Relaxed structures from a DFT study of interstitial H in MoTe2 (P63/mmc)

They can include metastable forms and reference structures, such as a clean host or a free molecule. Learned potentials proposed many of the starting structures, and made any amorphous part.

A periodic cell (HMo18Te36, charge +1), relaxed in r2SCAN+rVV10 with forces of up to 0.19 eV/Å left:
55
Lattice="10.6266 0 0 5.3133 9.2029 0 0 0 14.1809" pbc="T T T"
Te 1.778 1.021 1.74
Te 5.319 1.021 1.74
Te 8.862 1.02 1.738
Te 3.55 4.09 1.738
Te 7.091 4.088 1.739
Te 10.634 4.088 1.738
Te 5.321 7.155 1.737
Te 8.862 7.157 1.739
Te 12.405 7.155 1.737
Mo 3.543 2.04 3.531
Mo 7.086 2.038 3.53
Mo 10.628 2.038 3.53
Mo 5.315 5.106 3.53
Mo 8.857 5.105 3.529
Mo 12.4 5.106 3.53
Mo 7.085 8.173 3.531
Mo 10.629 8.172 3.53
Mo 14.171 8.172 3.53
Te 1.778 1.021 5.322
Te 5.32 1.02 5.32
Te 8.863 1.019 5.32
Te 3.55 4.09 5.323
Te 7.092 4.087 5.321
Te 10.634 4.088 5.321
Te 5.32 7.155 5.323
Te 8.863 7.155 5.321
Te 12.406 7.155 5.323
Te 3.545 2.041 8.799
Te 7.063 2.022 8.77
Te 10.637 2.032 8.778
Te 5.333 5.095 8.816
Te 8.857 5.129 8.779
Te 12.385 5.096 8.81
Te 7.091 8.178 8.798
Te 10.631 8.172 8.799
Te 14.172 8.188 8.819
Mo 1.777 1.027 10.596
Mo 5.323 1.02 10.6
Mo 8.852 1.067 10.606
H 8.909 3.067 10.619
Mo 7.128 4.05 10.605
Mo 3.545 4.08 10.6
Mo 10.605 4.068 10.606
Mo 5.34 7.161 10.6
Mo 8.868 7.158 10.601
Mo 12.392 7.153 10.602
Te 3.543 2.039 12.397
Te 7.056 2.018 12.439
Te 10.656 2.019 12.434
Te 5.33 5.096 12.386
Te 8.856 5.136 12.432
Te 12.39 5.096 12.396
Te 7.092 8.178 12.399
Te 10.63 8.172 12.403
Te 14.173 8.184 12.386

A periodic cell (HMo18Te36, charge -1), relaxed in r2SCAN+rVV10 with forces of up to 0.16 eV/Å left:
55
Lattice="10.6266 0 0 5.3133 9.2029 0 0 0 14.1809" pbc="T T T"
Te 1.774 1.027 1.729
Te 5.318 1.021 1.733
Te 8.861 1.027 1.732
Te 3.547 4.091 1.741
Te 7.084 4.098 1.738
Te 10.626 4.092 1.732
Te 5.316 7.168 1.732
Te 8.856 7.16 1.74
Te 12.404 7.162 1.734
Mo 3.54 2.035 3.53
Mo 7.084 2.041 3.528
Mo 10.628 2.043 3.53
Mo 5.311 5.122 3.532
Mo 8.853 5.106 3.531
Mo 12.393 5.115 3.528
Mo 7.078 8.188 3.53
Mo 10.632 8.177 3.531
Mo 14.169 8.183 3.53
Te 1.775 1.029 5.331
Te 5.321 1.023 5.324
Te 8.861 1.029 5.328
Te 3.546 4.091 5.321
Te 7.086 4.092 5.324
Te 10.632 4.092 5.325
Te 5.318 7.17 5.327
Te 8.856 7.16 5.322
Te 12.407 7.16 5.328
Te 10.611 8.092 8.708
Te 10.613 2.029 8.831
Te 7.045 2.118 8.846
Te 8.874 5.13 8.838
Te 12.37 5.109 8.795
Te 5.323 5.153 8.803
Te 7.089 8.198 8.831
Te 3.636 2.052 8.947
Te 14.16 8.152 8.854
Mo 5.434 0.747 10.629
Mo 1.754 1.014 10.628
Mo 8.825 1.057 10.628
Mo 10.65 4.085 10.628
Mo 7.083 4.213 10.629
Mo 3.541 4.258 10.631
Mo 5.355 7.145 10.631
Mo 12.272 7.109 10.629
Mo 8.901 7.197 10.629
H 12.5 9.185 10.625
Te 3.634 2.051 12.312
Te 10.615 2.03 12.425
Te 7.047 2.116 12.409
Te 8.877 5.131 12.419
Te 7.091 8.199 12.428
Te 14.161 8.154 12.405
Te 12.371 5.11 12.464
Te 5.325 5.152 12.459
Te 10.611 8.093 12.549

A periodic cell (HMo18Te36, atomic moments summing to 0.9 μB), relaxed in r2SCAN+rVV10:
55
Lattice="10.6266 0 0 5.3133 9.2029 0 0 0 14.1809" pbc="T T T"
Te 1.777 1.028 1.736
Te 5.317 1.026 1.739
Te 8.86 1.027 1.739
Te 3.547 4.093 1.74
Te 7.088 4.095 1.742
Te 10.631 4.093 1.739
Te 5.318 7.163 1.741
Te 8.858 7.16 1.744
Te 12.404 7.162 1.742
Mo 3.543 2.043 3.534
Mo 7.085 2.044 3.533
Mo 10.629 2.045 3.534
Mo 5.313 5.115 3.534
Mo 8.857 5.109 3.534
Mo 12.398 5.112 3.533
Mo 7.083 8.185 3.534
Mo 10.629 8.182 3.534
Mo 14.171 8.182 3.534
Te 1.776 1.028 5.33
Te 5.318 1.026 5.328
Te 8.86 1.027 5.328
Te 3.546 4.093 5.328
Te 7.088 4.093 5.326
Te 10.632 4.092 5.328
Te 5.318 7.163 5.327
Te 8.858 7.16 5.324
Te 12.404 7.161 5.325
Te 10.603 8.114 8.743
Te 10.617 2.036 8.835
Te 7.063 2.091 8.829
Te 5.323 5.137 8.811
Te 8.864 5.116 8.828
Te 12.384 5.128 8.82
Te 7.096 8.193 8.828
Te 14.19 8.157 8.812
Te 3.598 2.055 8.893
Mo 5.374 0.84 10.626
Mo 1.765 1.016 10.626
Mo 8.832 1.016 10.625
Mo 10.635 4.094 10.626
Mo 3.549 4.203 10.625
Mo 7.087 4.168 10.625
Mo 5.342 7.162 10.625
Mo 8.882 7.17 10.626
Mo 12.35 7.178 10.626
H 12.442 9.174 10.626
Te 10.617 2.036 12.416
Te 3.598 2.055 12.358
Te 7.064 2.09 12.42
Te 5.323 5.136 12.439
Te 8.865 5.115 12.424
Te 12.386 5.128 12.431
Te 7.096 8.193 12.423
Te 14.19 8.158 12.439
Te 10.604 8.114 12.508

A periodic cell (HMo18Te36, atomic moments summing to 0.9 μB), relaxed in r2SCAN+rVV10 with forces of up to 0.12 eV/Å left:
55
Lattice="10.6266 0 0 5.3133 9.2029 0 0 0 14.1809" pbc="T T T"
Te 5.315 1.047 1.743
Te 8.861 1.049 1.742
Te 1.774 1.056 1.743
Te 3.547 4.12 1.739
Te 7.088 4.115 1.74
Te 10.63 4.12 1.739
Te 5.319 7.184 1.743
Te 8.857 7.184 1.742
Te 12.402 7.187 1.741
Mo 3.543 2.071 3.536
Mo 7.086 2.066 3.535
Mo 10.627 2.072 3.536
Mo 5.316 5.133 3.536
Mo 8.855 5.133 3.535
Mo 12.399 5.137 3.536
Mo 7.085 8.207 3.536
Mo 10.627 8.2 3.537
Mo 14.171 8.203 3.536
Te 5.316 1.045 5.329
Te 8.862 1.046 5.33
Te 1.776 1.052 5.329
Te 3.548 4.116 5.332
Te 7.09 4.111 5.33
Te 10.63 4.117 5.332
Te 5.32 7.18 5.329
Te 8.857 7.18 5.329
Te 12.403 7.183 5.331
Te 7.095 1.994 8.778
Te 3.579 2.094 8.837
Te 10.629 2.098 8.832
Te 5.37 5.143 8.844
Te 8.848 5.138 8.85
Te 12.424 5.149 8.836
Te 10.625 8.191 8.819
Te 14.203 8.202 8.836
Te 7.102 8.313 8.765
Mo 5.337 1.02 10.628
Mo 8.869 1.047 10.627
Mo 1.789 1.092 10.626
Mo 7.108 3.932 10.628
Mo 3.58 4.132 10.626
Mo 10.653 4.125 10.627
H 7.121 6.457 10.639
Mo 12.407 7.201 10.625
Mo 5.405 7.252 10.626
Mo 8.821 7.261 10.628
Te 3.576 2.095 12.415
Te 10.629 2.096 12.422
Te 5.367 5.142 12.412
Te 8.848 5.137 12.405
Te 12.425 5.148 12.416
Te 10.628 8.19 12.435
Te 14.202 8.2 12.415
Te 7.097 1.992 12.475
Te 7.101 8.313 12.487

A periodic cell (HMo18Te36, charge -1), relaxed in r2SCAN+rVV10 with forces of up to 0.59 eV/Å left:
55
Lattice="10.6266 0 0 5.3133 9.2029 0 0 0 14.1809" pbc="T T T"
Te 1.774 1.02 1.76
Te 5.317 1.02 1.763
Te 8.863 1.02 1.758
Te 3.545 4.09 1.759
Te 7.092 4.09 1.763
Te 10.633 4.088 1.757
Te 5.319 7.156 1.76
Te 8.864 7.155 1.756
Te 12.405 7.157 1.756
Mo 3.541 2.042 3.553
Mo 7.09 2.039 3.554
Mo 10.626 2.041 3.555
Mo 5.314 5.107 3.554
Mo 8.862 5.109 3.554
Mo 12.4 5.109 3.554
Mo 7.091 8.172 3.554
Mo 10.63 8.171 3.554
Mo 14.17 8.176 3.554
Te 1.776 1.019 5.348
Te 5.316 1.019 5.345
Te 3.546 4.088 5.35
Te 7.092 4.091 5.346
Te 5.319 7.156 5.348
Te 8.863 1.02 5.353
Te 10.633 4.089 5.353
Te 8.865 7.155 5.353
Te 12.405 7.158 5.353
Te 3.559 2.062 8.825
Te 7.036 2.06 8.768
Te 5.316 5.067 8.829
Te 12.394 5.114 8.841
Te 7.104 8.169 8.839
Te 10.634 2.032 8.889
Te 8.839 5.098 8.869
Te 10.635 8.189 8.872
Te 14.202 8.178 8.896
H 10.105 0.335 10.646
Mo 1.903 0.991 10.646
Mo 5.334 1.081 10.645
Mo 8.692 1.121 10.647
Mo 7.048 4.025 10.645
Mo 3.537 4.095 10.645
Mo 10.64 4.112 10.645
Mo 5.424 7.041 10.645
Mo 12.403 7.136 10.644
Mo 8.855 7.162 10.645
Te 10.635 2.033 12.403
Te 8.839 5.097 12.419
Te 10.636 8.189 12.415
Te 14.2 8.175 12.395
Te 3.558 2.061 12.466
Te 7.035 2.059 12.525
Te 5.316 5.065 12.461
Te 12.393 5.115 12.45
Te 7.106 8.168 12.454

A periodic cell (HMo18Te36, charge -1), relaxed in r2SCAN+rVV10 with forces of up to 0.21 eV/Å left:
55
Lattice="10.6266 0 0 5.3133 9.2029 0 0 0 14.1809" pbc="T T T"
Te 5.312 1.042 1.746
Te 8.862 1.044 1.742
Te 1.776 1.059 1.74
Te 3.548 4.12 1.732
Te 7.086 4.109 1.737
Te 10.627 4.119 1.734
Te 5.32 7.181 1.743
Te 8.852 7.18 1.742
Te 12.4 7.182 1.738
Mo 3.541 2.078 3.535
Mo 7.086 2.064 3.536
Mo 10.628 2.073 3.534
Mo 5.315 5.128 3.535
Mo 8.851 5.129 3.534
Mo 12.4 5.134 3.534
Mo 7.085 8.212 3.537
Mo 10.624 8.191 3.536
Mo 14.169 8.198 3.534
Te 5.313 1.041 5.325
Te 8.866 1.042 5.329
Te 1.778 1.061 5.331
Te 3.549 4.118 5.338
Te 7.089 4.108 5.332
Te 10.629 4.118 5.333
Te 5.32 7.18 5.33
Te 8.852 7.176 5.331
Te 12.404 7.179 5.329
Te 7.097 1.95 8.698
Te 7.1 8.348 8.743
Te 10.623 2.106 8.839
Te 12.416 5.138 8.809
Te 10.629 8.175 8.818
Te 3.604 2.112 8.872
Te 8.778 5.124 8.913
Te 5.421 5.155 8.879
Te 14.187 8.203 8.864
Mo 5.428 1.004 10.627
Mo 1.786 1.082 10.628
Mo 8.816 1.087 10.629
Mo 7.071 3.76 10.628
Mo 10.669 4.135 10.63
Mo 3.571 4.195 10.626
H 7.163 6.553 10.627
Mo 12.383 7.15 10.628
Mo 5.447 7.292 10.628
Mo 8.794 7.315 10.627
Te 8.78 5.125 12.344
Te 3.606 2.112 12.379
Te 10.626 2.106 12.42
Te 12.421 5.138 12.447
Te 5.42 5.156 12.375
Te 10.631 8.176 12.437
Te 14.187 8.203 12.393
Te 7.103 8.347 12.511
Te 7.1 1.953 12.559

A periodic cell (HMo38Te76, charge +1), relaxed in r2SCAN+rVV10:
115
Lattice="-12.3977 -9.2029 0 -14.1688 6.1353 0 -7.0844 0 -14.1809" pbc="T T T"
Te -17.709 -8.182 -12.438
Te -26.568 -5.113 -12.435
Te -23.025 -5.113 -12.439
Te -19.482 -5.113 -12.439
Te -15.94 -5.113 -12.436
Te -28.337 -2.045 -12.435
Te -24.797 -2.045 -12.437
Te -21.254 -2.045 -12.438
Te -17.71 -2.046 -12.437
Te -14.17 -2.046 -12.436
Te -10.625 -2.046 -12.437
Te -26.567 1.024 -12.435
Te -23.025 1.023 -12.436
Te -19.483 1.023 -12.435
Te -15.94 1.022 -12.434
Te -12.397 1.02 -12.435
Te -8.854 1.022 -12.439
Te -21.252 4.09 -12.437
Te -17.709 4.088 -12.435
Mo -19.481 -7.159 -10.643
Mo -15.94 -7.158 -10.641
Mo -28.338 -4.091 -10.639
Mo -24.796 -4.091 -10.641
Mo -21.254 -4.091 -10.643
Mo -17.712 -4.091 -10.642
Mo -14.17 -4.09 -10.639
Mo -26.567 -1.022 -10.64
Mo -23.026 -1.022 -10.642
Mo -19.482 -1.024 -10.642
Mo -15.941 -1.024 -10.639
Mo -12.398 -1.025 -10.64
Mo -8.855 -1.022 -10.642
Mo -24.795 2.046 -10.64
Mo -21.254 2.045 -10.64
Mo -17.712 2.044 -10.639
Mo -14.169 2.044 -10.639
Mo -10.626 2.045 -10.642
Mo -19.481 5.112 -10.641
Te -17.709 -8.18 -8.847
Te -23.024 -5.113 -8.846
Te -19.483 -5.114 -8.848
Te -15.941 -5.113 -8.844
Te -12.397 -5.112 -8.844
Te -28.337 -2.044 -8.844
Te -24.796 -2.046 -8.845
Te -21.255 -2.044 -8.848
Te -17.713 -2.047 -8.845
Te -14.169 -2.046 -8.843
Te -10.625 -2.045 -8.844
Te -23.025 1.022 -8.844
Te -19.483 1.02 -8.844
Te -15.94 1.022 -8.843
Te -12.396 1.021 -8.846
Te -8.854 1.023 -8.847
Te -21.253 4.092 -8.845
Te -17.711 4.089 -8.844
Te -14.168 4.09 -8.844
Te -19.454 -7.175 -5.385
Te -15.93 -7.165 -5.352
Te -12.389 -7.164 -5.351
Te -21.254 -4.059 -5.385
Te -10.629 -4.082 -5.351
Te -23.025 -1.013 -5.355
Te -19.484 -1.014 -5.354
Te -15.949 -1.033 -5.353
Te -12.408 -1.031 -5.352
Te -5.305 -1.026 -5.351
Te -17.711 2.044 -5.353
Te -14.176 2.037 -5.353
Te -10.658 2.025 -5.388
Te -21.257 2.058 -5.353
Te -15.927 5.107 -5.352
Te -24.774 -4.104 -5.348
Te -17.732 -4.105 -5.347
Te -14.176 -4.098 -5.35
Te -8.858 -0.998 -5.346
Mo -14.159 -8.187 -3.554
H -21.249 -6.135 -3.554
Mo -22.985 -5.139 -3.556
Mo -19.52 -5.136 -3.556
Mo -15.95 -5.124 -3.555
Mo -12.397 -5.115 -3.556
Mo -8.855 -5.104 -3.557
Mo -24.781 -2.051 -3.556
Mo -17.725 -2.051 -3.556
Mo -14.178 -2.052 -3.554
Mo -21.254 -2.043 -3.557
Mo -10.631 -2.033 -3.554
Mo -7.083 -2.031 -3.555
Mo -19.486 1.031 -3.557
Mo -15.946 1.013 -3.556
Mo -12.401 1.018 -3.555
Mo -5.31 1.022 -3.555
Mo -8.858 1.068 -3.555
Mo -17.7 4.089 -3.555
Mo -14.157 4.079 -3.555
Te -15.931 -7.164 -1.757
Te -12.387 -7.162 -1.759
Te -24.774 -4.104 -1.764
Te -17.732 -4.103 -1.764
Te -14.175 -4.099 -1.759
Te -10.628 -4.083 -1.76
Te -7.088 -4.08 -1.759
Te -23.025 -1.012 -1.759
Te -19.485 -1.013 -1.761
Te -15.951 -1.033 -1.758
Te -12.408 -1.03 -1.757
Te -8.857 -0.999 -1.763
Te -5.304 -1.027 -1.758
Te -17.712 2.044 -1.759
Te -14.176 2.036 -1.758
Te -15.927 5.107 -1.757
Te -21.253 -4.058 -1.727
Te -10.658 2.026 -1.722
Te -7.057 2.028 -1.726

A periodic cell (HMo38Te76, charge -1), relaxed in r2SCAN+rVV10:
115
Lattice="-12.3977 -9.2029 0 -14.1688 6.1353 0 -7.0844 0 -14.1809" pbc="T T T"
Te -17.713 -8.181 -12.437
Te -26.569 -5.113 -12.437
Te -23.021 -5.114 -12.434
Te -19.482 -5.112 -12.428
Te -15.94 -5.114 -12.43
Te -28.338 -2.048 -12.433
Te -24.796 -2.042 -12.433
Te -21.256 -2.041 -12.432
Te -17.712 -2.045 -12.431
Te -14.169 -2.045 -12.432
Te -10.628 -2.048 -12.43
Te -26.567 1.024 -12.429
Te -23.026 1.023 -12.431
Te -19.484 1.021 -12.432
Te -15.939 1.021 -12.434
Te -12.393 1.022 -12.437
Te -8.852 1.023 -12.434
Te -21.25 4.086 -12.428
Te -17.711 4.09 -12.429
Mo -19.478 -7.162 -10.632
Mo -15.943 -7.162 -10.636
Mo -28.336 -4.092 -10.633
Mo -24.796 -4.089 -10.641
Mo -21.255 -4.085 -10.634
Mo -17.711 -4.09 -10.633
Mo -14.169 -4.087 -10.633
Mo -26.568 -1.023 -10.635
Mo -23.027 -1.022 -10.631
Mo -19.484 -1.023 -10.633
Mo -15.94 -1.023 -10.635
Mo -12.399 -1.021 -10.634
Mo -8.854 -1.022 -10.636
Mo -24.795 2.044 -10.63
Mo -21.254 2.041 -10.631
Mo -17.711 2.042 -10.636
Mo -14.167 2.044 -10.639
Mo -10.625 2.042 -10.635
Mo -19.483 5.118 -10.632
Te -17.706 -8.179 -8.83
Te -23.025 -5.112 -8.841
Te -19.484 -5.114 -8.837
Te -15.939 -5.115 -8.836
Te -12.399 -5.113 -8.836
Te -28.338 -2.047 -8.836
Te -24.8 -2.048 -8.835
Te -21.256 -2.044 -8.833
Te -17.711 -2.045 -8.836
Te -14.169 -2.042 -8.834
Te -10.625 -2.042 -8.837
Te -23.025 1.021 -8.831
Te -19.48 1.021 -8.835
Te -15.938 1.023 -8.837
Te -12.397 1.022 -8.838
Te -8.853 1.021 -8.836
Te -21.253 4.09 -8.836
Te -17.714 4.086 -8.838
Te -14.163 4.087 -8.841
Te -15.954 5.039 -5.466
Te -24.785 -4.099 -5.361
Te -17.729 -4.063 -5.365
Te -10.612 -4.054 -5.364
Te -14.175 -4.042 -5.351
Te -15.857 -7.152 -5.253
Te -19.456 -7.139 -5.347
Te -12.435 -7.08 -5.328
Te -21.261 -4.078 -5.325
Te -23.068 -1.018 -5.337
Te -19.502 -1.01 -5.345
Te -15.956 -1.006 -5.335
Te -12.395 -1.007 -5.334
Te -8.84 -1 -5.329
Te -5.301 -1.009 -5.342
Te -10.615 2.05 -5.349
Te -21.266 2.053 -5.341
Te -17.725 2.056 -5.324
Te -14.167 2.06 -5.331
Mo -14.081 -8.428 -3.54
Mo -23.032 -5.127 -3.541
Mo -19.465 -5.098 -3.543
Mo -8.879 -5.095 -3.541
Mo -15.959 -4.986 -3.541
Mo -12.383 -4.98 -3.54
H -26.509 -3.093 -3.541
Mo -24.838 -2.034 -3.54
Mo -21.273 -2.02 -3.542
Mo -17.742 -2.039 -3.541
Mo -14.179 -2.018 -3.541
Mo -10.611 -2.038 -3.541
Mo -7.066 -2.04 -3.541
Mo -19.51 1.025 -3.542
Mo -15.94 1.035 -3.541
Mo -12.378 1.04 -3.542
Mo -5.32 1.015 -3.541
Mo -8.836 1.057 -3.542
Mo -17.671 4.128 -3.541
Mo -14.249 4.118 -3.54
Te -15.858 -7.152 -1.828
Te -12.433 -7.08 -1.752
Te -21.26 -4.078 -1.759
Te -8.84 -0.999 -1.754
Te -17.725 2.056 -1.759
Te -14.165 2.057 -1.751
Te -24.784 -4.1 -1.718
Te -17.731 -4.062 -1.718
Te -10.61 -4.054 -1.717
Te -7.096 -4.082 -1.743
Te -14.176 -4.041 -1.728
Te -23.065 -1.017 -1.745
Te -19.503 -1.009 -1.738
Te -15.957 -1.007 -1.747
Te -12.395 -1.006 -1.749
Te -5.301 -1.008 -1.74
Te -10.615 2.05 -1.736
Te -7.059 2.065 -1.737
Te -15.955 5.038 -1.614

A periodic cell (HMo38Te76, atomic moments summing to 0.9 μB), relaxed in r2SCAN+rVV10:
115
Lattice="-12.3977 -9.2029 0 -14.1688 6.1353 0 -7.0844 0 -14.1809" pbc="T T T"
Te -17.709 -8.183 -12.431
Te -26.567 -5.113 -12.436
Te -23.02 -5.113 -12.436
Te -19.481 -5.114 -12.433
Te -15.942 -5.113 -12.433
Te -28.338 -2.045 -12.433
Te -24.795 -2.044 -12.433
Te -21.252 -2.046 -12.432
Te -17.712 -2.047 -12.431
Te -14.17 -2.046 -12.432
Te -10.626 -2.046 -12.432
Te -26.568 1.022 -12.432
Te -23.025 1.024 -12.43
Te -19.485 1.027 -12.426
Te -15.942 1.022 -12.432
Te -12.397 1.022 -12.434
Te -8.856 1.02 -12.432
Te -21.255 4.09 -12.429
Te -17.712 4.088 -12.432
Mo -19.482 -7.159 -10.636
Mo -15.94 -7.158 -10.636
Mo -28.338 -4.091 -10.638
Mo -24.794 -4.092 -10.64
Mo -21.252 -4.091 -10.636
Mo -17.711 -4.092 -10.634
Mo -14.17 -4.092 -10.636
Mo -26.567 -1.024 -10.636
Mo -23.024 -1.022 -10.637
Mo -19.483 -1.022 -10.635
Mo -15.941 -1.023 -10.635
Mo -12.398 -1.023 -10.637
Mo -8.857 -1.023 -10.633
Mo -24.797 2.044 -10.635
Mo -21.257 2.046 -10.63
Mo -17.711 2.045 -10.633
Mo -14.17 2.045 -10.639
Mo -10.626 2.046 -10.638
Mo -19.482 5.111 -10.634
Te -17.709 -8.18 -8.838
Te -23.024 -5.112 -8.841
Te -19.482 -5.115 -8.839
Te -15.938 -5.114 -8.837
Te -12.398 -5.115 -8.838
Te -28.339 -2.048 -8.841
Te -24.794 -2.048 -8.843
Te -21.254 -2.044 -8.839
Te -17.711 -2.045 -8.838
Te -14.168 -2.047 -8.84
Te -10.629 -2.047 -8.839
Te -23.028 1.021 -8.835
Te -19.483 1.021 -8.836
Te -15.939 1.022 -8.839
Te -12.397 1.025 -8.844
Te -8.856 1.023 -8.84
Te -21.254 4.092 -8.836
Te -17.71 4.09 -8.838
Te -14.168 4.09 -8.842
Te -26.554 -1.105 -5.409
Te -12.383 -0.914 -5.412
Te -15.914 -7.155 -5.337
Te -19.461 -7.144 -5.339
Te -24.774 -4.092 -5.34
Te -21.225 -4.075 -5.345
Te -17.676 -4.08 -5.343
Te -14.116 -4.087 -5.317
Te -10.647 -4.09 -5.314
Te -23.017 -1.021 -5.337
Te -19.46 -1.013 -5.336
Te -15.903 -1.013 -5.348
Te -8.861 -1.011 -5.346
Te -5.313 -1.017 -5.338
Te -17.702 2.046 -5.346
Te -21.256 2.052 -5.343
Te -14.163 2.072 -5.342
Te -10.597 2.074 -5.34
Te -15.941 5.105 -5.339
Mo -14.138 -8.192 -3.544
Mo -12.384 -5.321 -3.545
Mo -22.993 -5.096 -3.545
Mo -19.455 -5.094 -3.544
Mo -15.919 -5.111 -3.545
Mo -8.84 -5.115 -3.545
H -12.381 -2.762 -3.541
Mo -24.798 -2.053 -3.544
Mo -21.235 -2.038 -3.544
Mo -17.671 -2.034 -3.546
Mo -14.083 -1.955 -3.545
Mo -10.683 -1.954 -3.545
Mo -7.097 -2.038 -3.545
Mo -19.472 1.036 -3.546
Mo -15.924 1.031 -3.546
Mo -8.839 1.034 -3.545
Mo -5.295 1.031 -3.544
Mo -12.382 1.059 -3.545
Mo -17.712 4.084 -3.545
Mo -14.158 4.1 -3.544
Te -15.915 -7.153 -1.751
Te -14.115 -4.086 -1.773
Te -10.648 -4.089 -1.776
Te -23.017 -1.02 -1.75
Te -19.459 -1.013 -1.755
Te -5.314 -1.018 -1.752
Te -7.064 2.059 -1.75
Te -12.385 -7.24 -1.68
Te -24.773 -4.094 -1.748
Te -21.225 -4.075 -1.744
Te -17.675 -4.079 -1.747
Te -7.086 -4.084 -1.747
Te -15.906 -1.013 -1.743
Te -8.86 -1.012 -1.745
Te -12.384 -0.915 -1.679
Te -17.702 2.046 -1.746
Te -14.164 2.07 -1.747
Te -10.598 2.074 -1.75
Te -15.941 5.105 -1.748

A periodic cell (HMo18Te36, charge +1), relaxed in r2SCAN+rVV10:
55
Lattice="10.6266 0 0 5.3133 9.2029 0 0 0 14.1809" pbc="T T T"
Te 1.766 1.022 1.772
Te 5.31 1.02 1.77
Te 8.85 1.021 1.77
Te 3.537 4.089 1.772
Te 7.079 4.088 1.772
Te 10.621 4.089 1.772
Te 5.308 7.157 1.772
Te 8.851 7.156 1.772
Te 12.393 7.158 1.77
Mo 3.533 2.035 3.563
Mo 7.074 2.036 3.564
Mo 10.615 2.036 3.564
Mo 5.303 5.104 3.564
Mo 8.845 5.104 3.564
Mo 12.387 5.106 3.563
Mo 7.074 8.172 3.564
Mo 10.617 8.172 3.564
Mo 14.157 8.172 3.564
Te 1.766 1.022 5.355
Te 5.309 1.02 5.358
Te 8.85 1.02 5.358
Te 3.537 4.088 5.355
Te 7.079 4.088 5.356
Te 10.622 4.088 5.356
Te 5.308 7.156 5.356
Te 8.851 7.156 5.357
Te 12.393 7.156 5.358
Te 5.27 5.089 8.825
Te 8.871 5.093 8.835
Te 7.074 8.203 8.833
Te 3.534 2.041 8.865
Te 10.622 2.044 8.866
Te 7.075 2.056 8.873
Te 12.389 5.112 8.86
Te 10.606 8.171 8.872
Te 14.171 8.173 8.876
Mo 1.77 1.019 10.665
Mo 5.302 1.028 10.665
Mo 8.862 1.038 10.665
Mo 3.532 4.093 10.665
Mo 7.068 4.138 10.665
Mo 10.629 4.097 10.665
H 7.106 6.166 10.668
Mo 5.343 7.126 10.664
Mo 8.82 7.142 10.665
Mo 12.389 7.151 10.665
Te 3.534 2.039 12.466
Te 10.621 2.043 12.466
Te 7.074 2.058 12.457
Te 5.272 5.09 12.505
Te 8.87 5.091 12.497
Te 12.388 5.112 12.471
Te 7.072 8.201 12.496
Te 10.604 8.17 12.457
Te 14.172 8.172 12.451

A periodic cell (HMo18Te36, charge +1), relaxed in HSE06:
55
Lattice="10.6266 0 0 5.3133 9.2029 0 0 0 14.1809" pbc="T T T"
Te 1.778 1.02 1.759
Te 5.319 1.02 1.759
Te 8.862 1.019 1.758
Te 3.549 4.088 1.757
Te 7.091 4.087 1.758
Te 10.633 4.087 1.758
Te 5.32 7.155 1.757
Te 8.862 7.156 1.759
Te 12.405 7.155 1.757
Mo 3.544 2.04 3.528
Mo 7.087 2.038 3.527
Mo 10.629 2.038 3.527
Mo 5.316 5.106 3.528
Mo 8.858 5.106 3.527
Mo 12.401 5.106 3.527
Mo 7.087 8.173 3.528
Mo 10.63 8.172 3.527
Mo 14.172 8.172 3.527
Te 1.778 1.02 5.297
Te 5.32 1.019 5.296
Te 8.862 1.019 5.296
Te 3.549 4.089 5.298
Te 7.091 4.087 5.296
Te 10.633 4.087 5.296
Te 5.32 7.154 5.298
Te 8.863 7.154 5.296
Te 12.406 7.154 5.298
Te 3.547 2.041 8.829
Te 7.064 2.023 8.796
Te 10.655 2.021 8.796
Te 5.329 5.098 8.84
Te 8.857 5.132 8.802
Te 12.385 5.096 8.834
Te 7.093 8.176 8.826
Te 10.633 8.173 8.827
Te 14.173 8.187 8.843
Mo 1.779 1.023 10.605
Mo 5.326 1.02 10.605
Mo 8.857 1.065 10.607
H 8.872 3.08 10.605
Mo 3.543 4.083 10.605
Mo 7.121 4.057 10.606
Mo 10.604 4.064 10.607
Mo 12.395 7.15 10.605
Mo 5.336 7.16 10.605
Mo 8.868 7.156 10.605
Te 3.547 2.04 12.38
Te 7.063 2.023 12.416
Te 10.656 2.02 12.415
Te 5.328 5.099 12.37
Te 8.857 5.134 12.411
Te 12.387 5.096 12.377
Te 7.093 8.176 12.383
Te 10.633 8.172 12.383
Te 14.173 8.185 12.368

A periodic cell (HMo18Te36, net moment 1 μB), relaxed in HSE06 with forces of up to 0.12 eV/Å left:
55
Lattice="10.6266 0 0 5.3133 9.2029 0 0 0 14.1809" pbc="T T T"
Te 5.316 1.046 1.767
Te 8.862 1.047 1.767
Te 1.775 1.054 1.767
Te 3.548 4.117 1.764
Te 7.089 4.112 1.764
Te 10.63 4.118 1.764
Te 5.319 7.183 1.767
Te 8.857 7.183 1.767
Te 12.402 7.184 1.766
Mo 3.543 2.07 3.536
Mo 7.085 2.064 3.536
Mo 10.626 2.07 3.536
Mo 5.315 5.132 3.536
Mo 8.854 5.133 3.535
Mo 12.398 5.134 3.536
Mo 7.084 8.205 3.536
Mo 10.625 8.2 3.536
Mo 14.17 8.201 3.536
Te 5.316 1.046 5.305
Te 8.862 1.047 5.305
Te 1.775 1.054 5.305
Te 3.548 4.118 5.307
Te 7.089 4.113 5.307
Te 10.63 4.119 5.307
Te 5.319 7.182 5.306
Te 8.857 7.182 5.305
Te 12.403 7.184 5.306
Te 7.097 1.964 8.786
Te 10.625 8.189 8.84
Te 7.104 8.324 8.797
Te 3.583 2.098 8.864
Te 10.622 2.102 8.86
Te 5.385 5.142 8.887
Te 8.833 5.145 8.891
Te 12.423 5.151 8.856
Te 14.201 8.198 8.859
Mo 5.345 1.017 10.627
Mo 8.866 1.042 10.627
Mo 1.79 1.101 10.627
Mo 7.112 3.885 10.627
Mo 3.575 4.139 10.626
Mo 10.655 4.136 10.627
H 7.116 6.48 10.623
Mo 12.407 7.197 10.627
Mo 5.41 7.271 10.629
Mo 8.818 7.278 10.628
Te 3.582 2.098 12.389
Te 10.623 2.102 12.394
Te 5.384 5.141 12.367
Te 8.834 5.143 12.364
Te 12.424 5.151 12.397
Te 10.627 8.189 12.415
Te 14.201 8.198 12.395
Te 7.097 1.964 12.468
Te 7.104 8.326 12.46
